DFT results

At the DFT-r2SCAN level, Au1 Ni3 Pd2 (P1̄) shows a volume per atom of 13.3 Å3/atom.
At the DFT-r2SCAN level, As1 Pd38 Zn6 (Amm2) shows a volume per atom of 14.9 Å3/atom.
According to r²SCAN+rVV10, AgNO3 (P4332) has a volume per atom of 26.7 Å3/atom. Measurements on AgNO3 (Pbca) find a volume of 12.97 Å³/atom (diffraction).
According to DFT-r2SCAN, B2 Ga5 Gd1 Ge6 H8 K1 Na7 O24 (P1) has a volume per atom of 14.6 Å3/atom.